Computed values

According to revTPSS, orthorhombic barium bromide has a lattice constant a of 8.278 Å, a lattice constant b of 4.982 Å and a lattice constant c of 9.959 Å. In experiments on it, a = 8.276, b = 4.956, c = 9.919 Å (quoted from Brackett et al., on the paper's own axes).
At the PBE level, HoCoO3 (space group Pnma) shows a lattice constant a of 5.496 Å, a lattice constant b of 7.372 Å and a lattice constant c of 5.123 Å. Experimentally, HoCoO3 (Pnma) has a = 5.416, b = 7.375, c = 5.144 Å (diffraction, on the paper's own axes).
According to vdW-DF3-opt2, Tl3CuNb2Se12 (space group P21/c) has a lattice constant a of 9.535 Å, a lattice constant b of 13.229 Å, a lattice constant c of 16.918 Å and a cell angle β of 117.80 degrees.
At the HSE06 level, RuGa2 (space group Fddd) shows a lattice constant a of 4.724 Å and a lattice constant c of 8.670 Å. Experimentally, it has a = 8.19, c = 8.712 Å (orthorhombic TiSi2 type, ceramic, powder XRD, on the paper's own axes).
At the r2SCAN0 level, L10 platinum manganese shows a lattice constant a of 2.888 Å and a lattice constant c of 3.617 Å. In experiments on it, a = 2.726, c = 3.712 Å (diffraction).
At the r2SCAN+rVV10 level, RbPSe6 (space group Pca21) shows a lattice constant a of 11.792 Å, a lattice constant b of 6.852 Å and a lattice constant c of 11.414 Å. In experiments on RbPSe6 (Pca21), a = 11.776, b = 6.858, c = 11.46 Å (293 K, diffraction, on the paper's own axes).
According to PBE, strontium hydroxide (space group Pnma) has a lattice constant a of 10.068 Å, a lattice constant b of 3.961 Å and a lattice constant c of 6.076 Å.
According to LAK, chalcopyrite silver indium sulfide has a lattice constant a of 6.030 Å and a lattice constant c of 11.447 Å. When it is measured, a = 5.828, c = 11.19 Å (chalcopyrite, L.T., 298 K).
According to rVV10, spinel Sn3N4 (space group Fd-3m) has a lattice constant a of 9.206 Å. Experiment gives it a = 9.037 Å (γ, spinel).
According to r2SCAN0, delafossite palladium cobaltate has a lattice constant a of 2.811 Å and a lattice constant c of 17.603 Å. As measured, it has a = 2.831, c = 17.746 Å (delafossite 3R, hexagonal setting, powder X-ray diffraction).
At the revTPSS level, fluorite-type mercuric fluoride shows a lattice constant a of 5.569 Å. When HgF2 (Fm-3m) is measured, a = 5.54 Å (fluorite type).
At the r2SCAN0 level, Mn5Si3-type Y5Si3 shows a lattice constant a of 8.447 Å and a lattice constant c of 6.393 Å. In experiments on Y5Si3 (P63/mcm), a = 8.403, c = 6.303 Å (Mn5Si3 type).